Simulation summary

Q: What does PBE+D3(BJ) give for ordered Mg0.25Cd0.25Zn0.5O (R3m) (remark: doubtful: it includes the strain energy of another functional's geometry)?
A: The formation enthalpy is -1.62 eV/atom.

Task: estimate the MACE-MPA-0+D3(BJ) (machine-learned potential) result for BiSbTe2 (P3m1) (-1.2% biaxial strain in the (0001) plane) (remark: without LO-TO splitting).
Answer: highest phonon wavenumber at q = 0 (without LO–TO splitting) 171 cm⁻¹

Q: What does SevenNet-l3i5+D3(BJ) (machine-learned potential) give for half-Heusler NiSbY?
A: The average volume per atom is 20.7 A^3/atom.
Experiment gives it a volume of 20.96 Å³/atom (diffraction).

Q: What does DFT (LDA) give for lutetium orthotantalate (Pmn21) (remark: doubtful)?
A: The directional harmonic mean hole mass ⟨1/mh*⟩⁻¹ is 4.133 m₀.

Q: What does HSE06@PBE give for ferruccite (sodium borofluoride) (Cmcm)?
A: The calculated bandgap is 10.29 eV.

Q: What does DFT (PBEsol) give for YbMg2Sb2 (ytterbium magnesium antimonide) (P-3m1) (+1.5% biaxial strain in the (0001) plane, other dimensions held)?
A: The avg. NN distance rNN is 2.943 angstrom, the minimum distance from Mg to its nearest neighbors is 2.870 angstrom and the maximum distance from Mg to its first-shell neighbors is 2.926 angstrom.

Task: estimate the SevenNet-l3i5 (machine-learned potential) result for Co5Pd3 (Pm) (-0.5% biaxial strain in the (100) plane).
Answer: average volume per atom 12.8 A^3/atom

Task: estimate the DFT (PBEsol) result for willemite-II Si3N4 (I-43d) (at 12 GPa).
Answer: average volume per atom 9.2 A^3/atom
When Si3N4 (P63/m) at ambient pressure is measured, the volume is 10.42 Å³/atom (diffraction).